Simulation summary

trigonal InGa3Te3S [P3m1, #156], biaxially strained by +1% in the (0001) plane; MN15; calculated direct band gap 2.224 eV
tetragonal MoPd2 [I4/mmm, #139], at the lattice parameters of TaPd2; HSE; calculated bandgap energy 0.0 eV
trigonal CaLaNi2As2 [P-3m1, #164]; r²SCAN; mean atomic volume 20 Å^3/atom
Cd2SiGeP2Bi2 [C2]; r2SCAN+D3(BJ); calculated bandgap energy 0.0 eV
monoclinic Ba2YAg5S6 [C2/m, #12], biaxially strained by +0.5% in the (010) plane; PET-MAD-S 1.6 (machine-learned potential); mean atomic volume 23 Å^3/atom
rhombohedral NaBa2AgBr6 [R3, #146]; DD-r2SCANH; calculated bandgap energy 5.9 eV
rhombohedral Nb2AlC [R3m, #160]; r²SCAN; electronic density of states near the Fermi level (within about 0.2 eV) 0.364 states/eV per atom; average band velocity magnitude at E_F 5.241 10⁵ m/s
tetragonal InAl3P4 [I4/mmm, #139]; AM05; electronic density of states near the Fermi level (within about 0.2 eV) 0.456 states/eV per atom
cubic CuO (cupric oxide) [F-43m, #216], -2.4% uniaxial strain parallel to [110]; GGA-PBEsol (remark: without LO-TO splitting); ω_max(Γ) 333 cm⁻¹ [experiment: unstrained CuO (monoclinic tenorite, C2/c): highest zone-centre phonon = 633.5 cm⁻¹ (powder, in situ Raman)]
K4ZnNiSe4 [C2/m]; HSE; mean atomic volume 27 Å^3/atom
tetragonal Sc2HfInC [P4/mmm, #123]; r²SCAN; a-axis lattice constant 4.523 Å; lattice parameter c 4.512 Å; density 7.111 g/cm^3; avg. NN distance r_NN 2.446 Å; average distance from In to its 12 nearest neighbors 3.196 Å
monoclinic In5P2AsNSb [Cm, #8]; PET-OMat-S (machine-learned potential); shear modulus (VRH average) 25.72 GPa; polycrystalline Young's modulus (Hill) 66.74 GPa; highest Γ-point phonon frequency of the simulation cell 454.4 cm⁻¹; E_mix (ref. In5P2As2Sb and In5P2N2Sb, both Cm) 18.89 meV/atom; ν_H 0.297; Vickers hardness predicted by an empirical model 3.883 GPa
trigonal NaLi2YSb2 [P-3m1, #164]; HSE; formation energy from the elements -0.9 eV/atom
tetragonal Zr3ScAu4 [I4mm, #107]; GGA-PBEsol; transverse elastic wave velocity in the polycrystal 2.202 km s⁻¹; Θ_D (elastic) 273.5 K
rhombohedral NaBi2TaO6 [R3, #146], biaxially strained by -3% in the (10-10) plane; r2SCAN+D3(BJ)-ATM; mean electronic dielectric constant ε_∞ 5.131; directionally averaged long-wavelength refractive index 2.265
cubic FeNi7 [Fm-3m, #225]; SevenNet-0 (machine-learned potential); lowest q = 0 optical phonon frequency ν_opt (minus sign if imaginary) 135.1 cm⁻¹
cubic Na3AgBr3I [Pm-3m, #221]; vdW-DF-cx (remark: doubtful: the cell and its end members may not have kept one structure); E_mix (ref. Na4Br3I and Ag4Br3I, both Pm-3m) 31.91 meV/atom
cubic Ti3Sn [Pm-3m, #221], biaxially strained by +1.6% in the (001) plane; HSE; mean atomic volume 18 Å^3/atom
hexagonal HfTe2 (hafnium ditelluride) [P63mc, #186], at p = 4.5 GPa; rVV10 (remark: without LO-TO splitting); ω_max(Γ) 191 cm⁻¹
tetragonal Li7O2Cl3 [I4/mmm, #139], at the lattice parameters of Li7O2Br3; r²SCAN; avg. NN distance r_NN 2.153 Å; mean first-shell distance ⟨R⟩ for the Cl site 2.805 Å
AuInGe [F-43m]; GGA-PBEsol; electronic density of states near the Fermi level (within about 0.2 eV) 0.362 states/eV per atom; average band velocity magnitude at E_F 9.127 10⁵ m/s; elastic modulus C11 69.40 GPa; elastic modulus C12 74.68 GPa; elastic modulus C44 -15.96 GPa
antifluorite lithium telluride, -1.5% (001) biaxial strain, out-of-plane dimension fixed; r2SCAN+D3(BJ); static ε_r 7
cubic Mn3Pt [Pm-3m, #221], +3% (110) biaxial strain, out-of-plane dimension fixed; WC; electronic density of states near the Fermi level (within about 0.2 eV) 1.257 states/eV per atom; average band velocity magnitude at E_F 3.382 10⁵ m/s; spin polarization near E_F 15.72 %; max. atomic spin moment m_s 0.763 μ_B [experiment: Mn3Pt (Pm-3m): ordered moment = 3 μB (for Mn, give or take 0.3, at 77 K, by neutron diffraction, on a powder)]
tetragonal VNi2 [I4/mmm, #139]; rVV10; electronic density of states near the Fermi level (within about 0.4 eV) 0.818 states/eV per atom